Computed values

## Al2Li2S3Se in C2
DSH results
calculated electronic band gap: 5.3 eV

## InBiO3 in Pna21, +2.4% (001) biaxial strain
PBEsol results
calculated electronic band gap: 2.7 eV

## LiNbO3-type TiZnO3 in R3c
TPSSh results
calculated electronic band gap: 3.9 eV
observed: TiZnO3 (R-3): band gap 3.06 eV

## Sr2Ca2Mg2P2BiSb in Cm
DD-r2SCANH results
calculated electronic band gap: 1.6 eV

## Sr3PCl3 in Pm-3m
TPSSh results
calculated electronic band gap: 2.4 eV

## PdAuCa2 in P4/mmm
HSE12s results
calculated electronic band gap: 0.0 eV

## RbCl in P63/mmc
HSE06 results
calculated electronic band gap: 5.8 eV
observed: RbCl (Fm-3m): band gap 8.29 eV

## Ni6PtPd2Mn3 in C2/m
r2SCAN+rVV10 results
calculated electronic band gap: 0.0 eV

## Sn2GeSi9 in P3m1
LDA results
calculated electronic band gap: 0.0 eV

## TiTe in I41md
sX-LDA results
calculated electronic band gap: 0.0 eV

## SnMgZr4 in I422, same cell size and shape as Zr4AlSn
HSE06 results
calculated electronic band gap: 0.0 eV

## AgPtSrGe2 in F222
HSE06 results
calculated electronic band gap: 0.0 eV

## Al3CuTi in I4mm
HSE06 results
calculated electronic band gap: 0.0 eV

## Rb2CsBr3 in P-3m1, same cell size and shape as CsRb2Cl3
DD-r2SCANH results
calculated electronic band gap: 7.5 eV

## SnMgAsSb in R3m
HSE06 results
calculated electronic band gap: 0.6 eV

## zinc-blende GaN, external pressure of 3 GPa
WC results
calculated electronic band gap: 1.8 eV
observed: GaN (zincblende, F-43m) at ambient pressure: band gap 3.3 eV (0 K, direct)

## NiZr3O in Cmcm, +0.75% (010) biaxial strain
optB88-vdW results
calculated electronic band gap: 0.0 eV

## AgKN2S6 in R3m
r2SCAN+SOC results
calculated electronic band gap: 0.0 eV

## Lu2AgAsSe2 in I-4m2, same cell size and shape as AgIn2AsSe2
LC-ωPBE results
calculated electronic band gap: 6.4 eV

## SnSTe in P63mc, +2% [1-100] uniaxial strain, lateral dimensions fixed
HSE03+SOC results
calculated electronic band gap: 0.0 eV

## GaRhRuZr in F-43m
LDA results
calculated electronic band gap: 0.0 eV

## Cd2HgZn2Te5 in R3m
HSE06 results
calculated electronic band gap: 1.1 eV

## chalcopyrite-ordered Ga2AsSb
TASK results
calculated electronic band gap: 1.0 eV
observed: GaAs0.5Sb0.5 (alloy, F-43m): band gap 0.81 eV

## Sn2Cd3Se2Te3 in R3m
HSE06 results
calculated electronic band gap: 0.0 eV

## CaCu4Cd in F-43m, on the lattice of CaCu4In
PBEsol+D3(BJ) results
calculated electronic band gap: 0.0 eV

## SnPdCa2 in P4/mmm
rev-vdW-DF2 results
calculated electronic band gap: 0.0 eV

## In2MgSe4 in Fd-3m
r2SCAN0 results
calculated electronic band gap: 2.9 eV

## WC-type MoP, -2% (11-20) biaxial strain
HISS results
calculated electronic band gap: 0.0 eV
observed: unstrained MoP (P-6m2): band gap 0 eV (a metal, no gap)

## Al2AsSb in Pmn21
DSH results
calculated electronic band gap: 1.4 eV

## CuNi2PdSc4 in R-3m
vdW-DF-C09 results
calculated electronic band gap: 0.0 eV

## MoBa3O6 in C2/m
r2SCAN+D3(BJ)-ATM results
calculated electronic band gap: 2.4 eV

## ZnMgO2 in Pmn21, +1.6% biaxial strain in (001), no Poisson relaxation
HSE06 results
calculated electronic band gap: 3.4 eV
observed: Mg0.5Zn0.5O (alloy): band gap 4.5 eV (film, metastable solid solution)